compound, space group, case, functional, remark, result, experimental value
cubic PaYBa2O6, Fm-3m, at a pressure of 2.5 GPa, r2SCAN meta-GGA, -, cell volume per atom 16.7 Å³/atom, -
monoclinic ZnNi4Mn2Ge, C2/m, -, DFT-LDA, -, D(E) averaged from about 0.2 eV below to about 0.2 eV above E_F 0.477 states/eV per atom; spin polarisation near the Fermi level 0.32 %; maximum atom-resolved spin moment 3.437 Bohr magnetons, -
CuPt-ordered GaInP2, R3m, +1.5% uniaxial strain parallel to [0001], PET-OMat-S (machine-learned potential), -, softest optical mode frequency at q = 0 (negative if unstable) 60.14 cm^-1, -
orthorhombic RuPbO4, Cmmm, at a pressure of 4 GPa, DFT (PBE), -, D(E) averaged from about 0.4 eV below to about 0.4 eV above E_F 0.368 states/eV per atom; maximum atom-resolved spin moment 1.340 Bohr magnetons, -
rhombohedral Ge2SiN4, R3m, -, PBE0@PBE, -, calculated lowest direct band-gap energy E_dir 3.893 eV, -
tetragonal ErCsSe4, P4/nbm, +1.6% uniaxial strain parallel to [001], DFT (PBEsol), not the ground state, cell volume per atom 28.5 Å³/atom, -
trigonal Al3PBiSb, P3m1, -, PET-OMat-S (machine-learned potential), -, bulk modulus B_0 51 GPa, -
hexagonal Ba3C, P6_3/mcm, -, optB88-vdW, doubtful: it includes the strain energy of another functional's geometry, heat of formation 0.24 eV per atom, -
monoclinic Zn2Mg5O7, C2/m, -, DFT (PBE), -, hole effective mass (harmonic mean over directions) 1.584 mₑ, -
zinc-blende GaP, F-43m, +2.4% biaxial strain in the (001) plane, RPBE+D3, -, cell volume per atom 21.6 Å³/atom, unstrained GaP (F-43m): volume = 20.24 Å³/atom (diffraction)
orthorhombic ZnHg2S2Se, Imm2, -, vdW-DF-cx, -, cell volume per atom 25.3 Å³/atom, -
monoclinic Ti2Hf, C2/m, +1.2% uniaxial strain parallel to [001], DFT-LDA, -, D(E) averaged from about 0.2 eV below to about 0.2 eV above E_F 1.159 states/eV per atom, -
orthorhombic Mn2Sr2O5, Pbam, antiferromagnetic order between adjacent (100) planes, PBE0, -, calculated lowest direct band-gap energy E_dir 3.342 eV; maximum atom-resolved spin moment 3.551 Bohr magnetons, "Mn2Sr2O5 (Pbam): ordered moment = 3.44 μB (for Mn, at 20 K, by neutron diffraction, on a powder)"
rhombohedral Zn4CdS5, R3m, -1% uniaxial strain parallel to [0001], DFT (PBEsol), -, m_e* 0.16 mₑ, -
Cr3C, Pnma, -, DFT (PBEsol), -, heat of formation -0.16 eV per atom, -
cubic FePb2H6, Fm-3m, -, HSE06 hybrid DFT, -, calculated band-gap energy 1.98 eV, -